Simulation summary

* CuTaO3 [C2/m]: HSE calculated E_g^dir 2.93 eV [experiment: CuTaO3 (R-3c): band gap 2.23 eV (powder, diffuse reflectance)]
* In2GeTe [I-42d]: a learned potential, Reuss's bound at 300 K, on a structure that the potential relaxed and DFT didn't Reuss-averaged bulk modulus B_R at room temperature (ML potential) 45.1 GPa
* Nb2NdO6F [Imma]: r²SCAN formation enthalpy -3.2 eV/atom
* RuSi4P4 [P1]: r2SCAN, quasi-harmonic to first order r2SCAN-calculated average linear thermal expansivity at room temperature 4.7 ×10⁻⁶ K⁻¹, average linear thermal expansion coefficient from 300 to 1000 K calculated with r2SCAN 5.7 ×10⁻⁶ K⁻¹, mode-averaged Grüneisen parameter at room temperature calculated with the r²SCAN functional 0.90, r2SCAN thermal pressure coefficient at room temperature 1.78 MPa/K
* NiVAs [Pnma]: GGA-PBEsol atomic volume 13 Å^3/atom
* Al2Sm2SrO7 [I4/mmm]: r²SCAN modulus of rigidity (G) 114 GPa, Young's modulus 285 GPa [experiment: shear modulus 109.1 GPa (polycrystal, sound velocity), Young's modulus 252.3 GPa (polycrystal, 94.8% dense, sound velocity)]
* CoTa2B2 (121) surface [Immm]: r²SCAN surface energy γ 3.5 J m-2
* Cd2HgTe3 [Cc]: r2SCAN+rVV10 B_0 43 GPa
* Sn3BaO4 [P-62c]: HSE formation enthalpy -1.7 eV/atom
* ordered Mg0.5Zn0.5S [Pna2_1]: r²SCAN formation enthalpy -1.3 eV/atom
* LaFeC2 [Amm2]: r²SCAN B_0 129 GPa
* SnHg2SiAs4 [I-4]: r2SCAN+rVV10 B_0 64 GPa